zinc telluride (P63mc, hexagonal) (at 2 GPa) was studied in r²SCAN, where its lowest optical phonon frequency at Γ (imaginary shown as negative) equals 26.53 cm-1.
TaZrCo4Si4 (Cmmm, orthorhombic) was studied in DFT-LDA (remark: doubtful: it includes the strain energy of another functional's geometry), where its energy relative to the composition-weighted average of Co2ZrSi2 and Co2TaSi2 in their I4/mmm forms equals 0.247 meV atom⁻¹.
Within HISS, CuTaGe (P63/mmc, hexagonal) is found to have a N(E) within ~0.2 eV of E_F of 0.518 states/eV per atom, an elastic stiffness c11 of 84.84 GPa, an elastic stiffness c12 of 327.6 GPa, an elastic stiffness c13 of 156.4 GPa, an elastic stiffness c33 of 268.9 GPa and an elastic stiffness c44 of 98.02 GPa.
CdK2RbCsAs2 (R3m, rhombohedral) was studied in BLYP, where its hole effective mass m_h* harmonically averaged over directions equals 1.439 m₀.
Experimentally, ScBO3 (R-3c) has a volume of 9.93 Å³/atom (diffraction). Within PET-OMAD-S (machine-learned potential), calcite-type scandium orthoborate is found to have an average volume per atom of 9.9 Å³ per atom.
In the lab, unstrained Cu3SbS4 (famatinite, I-42m) shows a band gap of 0.74 eV (298 K). famatinite Cu3SbS4 (I-42m, tetragonal) (+0.8% biaxial strain in the (100) plane) was studied in r2SCAN+SOC, where its calculated E_gap equals 0.00 eV.
Cu2RhBa (R-3m, rhombohedral) was studied in MACE-MPA-0 (machine-learned potential), where its elastic stiffness c44 equals 9.28 GPa and its Poisson's ratio from the Hill-averaged bulk and shear moduli equals 0.342.
K2TeBr4I2 (I4/m, tetragonal) was studied in GGA-PBEsol, where its heat of formation equals -1.10 eV atom⁻¹.
CuNiRuTa (Pmmm, orthorhombic) (-0.8% biaxial strain in the (001) plane) was studied in DFT-LDA, where its average volume per atom equals 12.7 Å³ per atom.
LiNiYSi2 (I-4m2, tetragonal) was studied in HSE, where its calculated E_gap equals 0.00 eV.
ordered Cs0.25Rb0.75Sr0.5Ca0.5As (Fmm2, orthorhombic) was studied in r2SCAN+D3(BJ), where its hole effective mass m_h* harmonically averaged over directions equals 0.981 m₀.
Hf4AgZn (P4/mmm) was studied in MACE-MPA-0 (machine-learned potential), where its heat of formation equals -0.15 eV atom⁻¹.